First-principles data

Task: estimate the GGA-PBEsol result for rhombohedral ordered SnSe0.5Te0.5 (R-3m, no. 166).
Answer: crystal density 6.441 g/cm^3, average nearest-neighbor distance ⟨d_NN⟩ 3.025 Å, a 4.332 Å, unit cell dimension c 21.13 Å and average distance from the Sn site to its 6 nearest neighbors 3.060 Å

Task: estimate the rev-vdW-DF2 result for α-mercurous molybdate (+0.8% uniaxial strain along [001]).
Answer: hole conductivity effective mass (directional harmonic mean) 0.556 m0, strain energy E_s 0.154 meV atom⁻¹ and uniaxial stress (tension positive) 0.486 GPa

Q: What does SCAN give for tetragonal MgGeO2 (P4mm, no. 99)?
A: The calculated minimum direct band gap is 1.110 eV.

Q: What does AM05 give for Fe3PtNi4 (R-3m)?
A: The DOS near E_F (about ±0.2 eV) is 1.047 states/eV per atom, the DOS spin polarization near E_F is -66.88 % and the highest spin magnetic moment among all atomic sites is 2.567 Bohr magnetons.

Q: What does r²SCAN give for tetragonal Mg2CdSn2S5 (I4/mmm, no. 139)?
A: The DOS near E_F (about ±0.2 eV) is 0.113 states/eV per atom.

Q: What does MACE-MPA-0 (machine-learned potential) give for monoclinic InGaAl2O6 (Cm, no. 8)?
A: The ΔE_f is -2.46 eV per atom.

Task: estimate the TPSS result for rhombohedral Ga5AlN6 (R3, no. 146).
Answer: effective mass of electrons 0.18 m0

Q: What does PET-OMAD-S+D3(BJ) (machine-learned potential) give for monoclinic HfSSe (C2/m, no. 12)?
A: The lowest Γ-point phonon frequency excluding acoustic modes (imaginary reported as negative) is 60.29 cm^-1.

Q: What does GGA-PBEsol give for antiperovskite CdCNi3?
A: The volume per atom is 11.1 Å^3/atom.

Q: What does GGA-PBEsol give for CsCl-type AgZn?
A: The volume per atom is 15.2 Å^3/atom.
When it is measured, the volume is 15.72 Å³/atom (diffraction).

Q: What does PBE+U give for monoclinic Fe2Ge2O7 (C2/m, no. 12)?
A: The ΔE_f is -1.89 eV per atom.

Task: estimate the GGA-PBEsol result for hexagonal Sc2GaAlO6 (P-6m2, no. 187) (+1.5% biaxial strain in the (10-10) plane).
Answer: volume per atom 10.8 Å^3/atom

Q: What does r²SCAN give for monoclinic ordered Sn0.5Ge0.5C (Cm, no. 8) (+0.5% biaxial strain in the (001) plane)?
A: The hole conductivity effective mass (directional harmonic mean) is 0.366 m0, the strain energy E_s is 0.818 meV atom⁻¹ and the half-trace of the in-plane stress tensor (compression negative) is 2.033 GPa.

Q: What does LDA give for ZnSnPAs (P3m1)?
A: The ΔE_f is -0.13 eV per atom.

Task: estimate the r²SCAN result for Fe2BSb (P21) (+1.5% biaxial strain in the (001) plane).
Answer: magnetization M 1.03 μB/atom

Q: What does PBE+D3(BJ) give for WMo3S8 (Pmm2) (-2.4% biaxial strain in the (010) plane)?
A: The calculated E_gap is 0.85 eV.